Formula; Space group; Case; observed; Method; Remark; Result
PbTi5Si2; I4/mcm, no. 140; on the lattice of Ti5GeSi2; -; PBEsol; -; density of states within about 0.4 eV of the Fermi level 0.940 states/eV per atom
CrPt6Cu; I4/mmm; -; -; r2SCAN; -; "density of states within about 0.4 eV of the Fermi level 0.985 states/eV per atom; spin polarisation near the Fermi level 11.52 %; largest spin moment on one atom 2.943 μB"
NiRhSi3Ge; P2/m, no. 10; -; -; optPBE-vdW; doubtful: the average over energy may be far from the value at the Fermi level itself, and can even change the other way; density of states within about 0.4 eV of the Fermi level 0.274 states/eV per atom
Hf6TiMnPd4; I4mm; -; -; PBEsol; not the ground state; "density of states within about 0.4 eV of the Fermi level 0.809 states/eV per atom; spin polarisation near the Fermi level 9.85 %; largest spin moment on one atom 3.087 μB"
Fe6SiC2F6; P-31m, no. 162; on the lattice of Ti6SiC2F6; -; r²SCAN+rVV10; -; "density of states within about 0.4 eV of the Fermi level 0.442 states/eV per atom; spin polarisation near the Fermi level -33.86 %; largest spin moment on one atom 3.299 μB"
Li8AuCu; I4_1/a, no. 88; -; -; HSE12s; -; density of states within about 0.4 eV of the Fermi level 0.335 states/eV per atom
Nb2Sn3SSe9; P3m1, no. 156; -; -; rev-vdW-DF2; -; density of states within about 0.4 eV of the Fermi level 0.321 states/eV per atom
manganese mononitride; I4/mmm, no. 139; -1% biaxial strain in the (001) plane; unstrained MnN (theta-MnN, tetragonally distorted NaCl type, I4/mmm): ordered moment = 3.3 μB (for Mn, 300 K, neutron powder diffraction); TM; -; "density of states within about 0.4 eV of the Fermi level 0.419 states/eV per atom; largest spin moment on one atom 3.161 μB; energy relative to the unstrained cell 3.431 meV/atom; mean in-plane stress, positive in tension -6.184 GPa"
Y3MgLi2S6; C2/m, no. 12; +1.5% shear strain between [001] and [010]; -; PBEsol; -; "density of states within about 0.4 eV of the Fermi level 0.219 states/eV per atom; energy relative to the unstrained cell 0.502 meV/atom; shear stress 0.555 GPa"
PtIrRuMo3; Amm2, no. 38; +2.4% uniaxial strain along [001]; -; revTPSS; -; density of states within about 0.4 eV of the Fermi level 0.801 states/eV per atom
Cd3Zn8; C2/m; -; -; mBEEF; -; density of states within about 0.4 eV of the Fermi level 0.273 states/eV per atom
NiCoPt4; P4/nmm, no. 129; +4.5% shear strain between [110] and [001]; -; PBEsol; -; "density of states within about 0.4 eV of the Fermi level 1.226 states/eV per atom; spin polarisation near the Fermi level -35.12 %; largest spin moment on one atom 2.008 μB; energy relative to the unstrained cell 11.41 meV/atom; shear stress 5.893 GPa"
Fe2Pt2Pd5; C2/m; spins ferromagnetic; -; OFR2; -; "density of states within about 0.4 eV of the Fermi level 0.895 states/eV per atom; spin polarisation near the Fermi level -17.56 %; largest spin moment on one atom 3.232 μB"
CoNi2Cu3Sn6; P3m1; -; -; r2SCAN; -; density of states within about 0.4 eV of the Fermi level 0.462 states/eV per atom
NiCa2O3F; P4/nmm, no. 129; on the lattice of Sr2NiO3F; -; r2SCAN; -; "density of states within about 0.4 eV of the Fermi level 0.246 states/eV per atom; spin polarisation near the Fermi level 34.52 %; largest spin moment on one atom 0.885 μB"
InBa2Te4; P2_1/m, no. 11; -; -; PBEsol; -; density of states within about 0.4 eV of the Fermi level 0.083 states/eV per atom
Ga4N2PAs; P3m1, no. 156; P3m1 order with 30% unlike pairs; -; GAM; -; density of states within about 0.4 eV of the Fermi level 0.067 states/eV per atom
Ni3Pt5Si4; I-42m; I-42m order with 58% unlike pairs; -; HSE06; -; density of states within about 0.4 eV of the Fermi level 0.316 states/eV per atom
AlGa6N3Sb4; R3m, no. 160; -; -; r2SCAN; -; density of states within about 0.4 eV of the Fermi level 0.184 states/eV per atom
Cd4Zn2S3Se3; C2/m; -; -; PBEsol; -; density of states within about 0.4 eV of the Fermi level 0.208 states/eV per atom
Sn2AuPdNi8; P-1, no. 2; at 7.5 GPa; -; SOGGA; -; density of states within about 0.4 eV of the Fermi level 1.216 states/eV per atom
In2Pu; Cmmm, no. 65; -; -; MS1; not the ground state; "density of states within about 0.4 eV of the Fermi level 2.421 states/eV per atom; largest spin moment on one atom 5.301 μB"
PtMnSrAs2; F222, no. 22; -; -; r2SCAN; -; "density of states within about 0.4 eV of the Fermi level 0.440 states/eV per atom; largest spin moment on one atom 3.642 μB"
CuPdRh6; C2/m, no. 12; -0.75% biaxial strain in the (001) plane; -; PBEsol; -; "density of states within about 0.4 eV of the Fermi level 1.318 states/eV per atom; energy relative to the unstrained cell 2.059 meV/atom; mean in-plane stress, positive in tension -3.410 GPa"